Calculated properties

- HP3-silicon(IV) sulfide, -4.5% uniaxial strain along [001]: r²SCAN lattice constant a 5.670 Å, lattice constant c 8.303 Å, density 2.294 g/cm³, mean distance to the nearest neighbour 2.134 Å, shortest distance from S to its first shell of neighbours 2.134 Å, longest distance from S to its first shell of neighbours 2.134 Å; vs expt.: unstrained SiS2 (I-42d): a = 5.42, c = 8.718 Å (X-ray diffraction); unstrained SiS2 (Ibam): density 2020 kg/m³, or 2.02 g/cm³ (298 K)
- Hf<sub>2</sub>CS (space group #166), on the lattice of Hf2CSe: GGA-PBEsol phonon-limited resistivity at 300 K 47 μΩ cm
- IrCu<sub>3</sub> (space group #187): HISS+SOC (remark: doubtful) mean Fermi velocity 6.478 10⁵ m/s
- Ti<sub>3</sub>CoPt<sub>2</sub>Ge<sub>3</sub> (space group #155): r²SCAN formation energy -0.7 eV/atom